In the lab, unstrained Te (hexagonal (trigonal symmetry), P3121) shows a density of 6.24 g/cm³ (298 K). In the lab, unstrained Te (α, P3121) shows a = 4.45, c = 5.93 Å. We ran PBE+D3(BJ) on trigonal Te (P3121) (+3% biaxial strain in the (0001) plane) and found that its a-axis length is 4.425 Å, its lattice constant c is 5.817 Å, its volumetric mass density is 6.443 g/cm3, its nearest-neighbor distance averaged over all atoms is 2.923 Å, its d_min(Te–first shell) is 2.923 Å and its longest Te bond length in the first coordination shell is 2.923 Å. Experiment gives unstrained TlCl (CsCl type, Pm-3m) a density of 7.021 g/cm³ (powder, 300 K, X-ray diffraction). We ran PBEsol on thallium monochloride (Cmcm) ((100) biaxial strain, ε = -0.5%) and found that its a-axis length is 4.214 Å, its b is 11.82 Å, its lattice constant c is 4.640 Å, its volumetric mass density is 6.890 g/cm3, its nearest-neighbor distance averaged over all atoms is 2.939 Å and its d_min(Tl–first shell) is 2.939 Å. We ran PBEsol on KMgYN2 (P-4m2) (at 3 GPa) and found that its a-axis length is 4.050 Å, its lattice constant c is 6.012 Å, its volumetric mass density is 3.037 g/cm3 and its nearest-neighbor distance averaged over all atoms is 2.356 Å. In experiments on unstrained LiTaO3 (R3c), a = 5.151, c = 13.773 Å (single crystal, 298 K, near-stoichiometric composition). In experiments on unstrained LiTaO3 (trigonal, R3c), the density is 7.45 g/cm³ (single crystal, 298 K). When ferroelectric lithium metatantalate ((11-20) biaxial strain, ε = -1.2%) is calculated with PBEsol, the a-axis length is 5.107 Å, the lattice constant c is 13.61 Å, the volumetric mass density is 7.571 g/cm3, the nearest-neighbor distance averaged over all atoms is 1.937 Å, the d_min(Li–first shell) is 2.008 Å and the longest Li bond length in the first coordination shell is 2.288 Å. We ran PBE+U on GdReB4 (Pbam) and found that its a-axis length is 6.008 Å, its b is 11.62 Å and its lattice constant c is 3.639 Å. We ran PBEsol on NbZr3O8 (P-4m2) and found that its a-axis length is 3.573 Å, its lattice constant c is 10.23 Å, its volumetric mass density is 6.286 g/cm3, its nearest-neighbor distance averaged over all atoms is 2.067 Å, its d_min(O–first shell) is 2.044 Å and its longest O bond length in the first coordination shell is 2.593 Å. When GeSi3C3Sn (Cm) (uniaxially strained by +3% along [100]) is calculated with PBEsol, the a-axis length is 6.991 Å, the b is 6.881 Å, the lattice constant c is 5.763 Å, the volumetric mass density is 4.598 g/cm3, the nearest-neighbor distance averaged over all atoms is 2.003 Å and the d_min(Si–first shell) is 1.915 Å. When TiWO5 (Amm2) ((100) biaxial strain, ε = +1.5%) is calculated with PBE, the a-axis length is 3.780 Å, the b is 3.882 Å, the lattice constant c is 13.04 Å, the volumetric mass density is 5.410 g/cm3, the nearest-neighbor distance averaged over all atoms is 1.906 Å and the d_min(O–first shell) is 1.836 Å. We ran PBE on a two-dimensional crystal of Mo2SeTe3 (uniaxial ε = -1% along the shortest lattice translation) and found that its a-axis length is 3.452 Å, its b is 6.048 Å, its nearest-neighbor distance averaged over all atoms is 2.636 Å, its vertical distance between the top and bottom atoms is 3.697 Å, its d_min(Te–first shell) is 2.715 Å and its longest Te bond length in the first coordination shell is 2.738 Å. When MnCoSb4 (P2/m) is calculated with PBEsol, the a-axis length is 5.689 Å, the b is 3.299 Å, the lattice constant c is 6.475 Å, the volumetric mass density is 8.211 g/cm3, the nearest-neighbor distance averaged over all atoms is 2.538 Å and the ∠(a, c) of the conventional cell is 90.06 degrees. When Ru2GeSi (P21) is calculated with PBEsol, the a-axis length is 4.754 Å, the b is 4.762 Å, the lattice constant c is 4.769 Å, the volumetric mass density is 9.318 g/cm3, the nearest-neighbor distance averaged over all atoms is 2.411 Å and the ∠(a, c) of the conventional cell is 90.95 degrees. As measured, MgSiN2 (Pna21) has a = 5.282, b = 6.459, c = 4.986 Å (293 K, powder XRD, on the paper's own axes). As measured, unstrained MgSiN2 (Pna21) has a density of 3140 kg/m³ (ceramic, 300 K). We ran PBEsol on orthorhombic MgSiN2 (Pna21) (-1.2% biaxial strain in the (010) plane) and found that its a-axis length is 5.213 Å, its b is 6.543 Å, its lattice constant c is 4.934 Å, its volumetric mass density is 3.174 g/cm3, its nearest-neighbor distance averaged over all atoms is 1.821 Å and its d_min(Si–first shell) is 1.734 Å. When K4CoZn3F12 (Cmmm) is calculated with PBE+U, the a-axis length is 8.258 Å, the b is 16.52 Å and the lattice constant c is 4.130 Å. When a two-dimensional crystal of SnGeSSe (uniaxial ε = +1% along the shortest lattice translation) is calculated with PBEsol, the a-axis length is 3.996 Å, the b is 4.138 Å, the nearest-neighbor distance averaged over all atoms is 2.533 Å, the vertical distance between the top and bottom atoms is 8.106 Å, the d_min(Ge–first shell) is 2.389 Å and the longest Ge bond length in the first coordination shell is 2.654 Å. We ran PBE on YInN2 (P4/nmm) (uniaxially strained by +0.8% along [110]) and found that its a-axis length is 3.454 Å, its lattice constant c is 9.397 Å, its volumetric mass density is 6.865 g/cm3, its nearest-neighbor distance averaged over all atoms is 2.302 Å, its d_min(In–first shell) is 2.241 Å and its longest In bond length in the first coordination shell is 2.454 Å. We ran PBE on Ti2NbTaSi4 (Pmmm) ((010) biaxial strain, ε = +0.8%) and found that its a-axis length is 3.605 Å, its b is 4.519 Å, its lattice constant c is 7.598 Å, its volumetric mass density is 6.464 g/cm3, its nearest-neighbor distance averaged over all atoms is 2.602 Å and its d_min(Si–first shell) is 2.584 Å.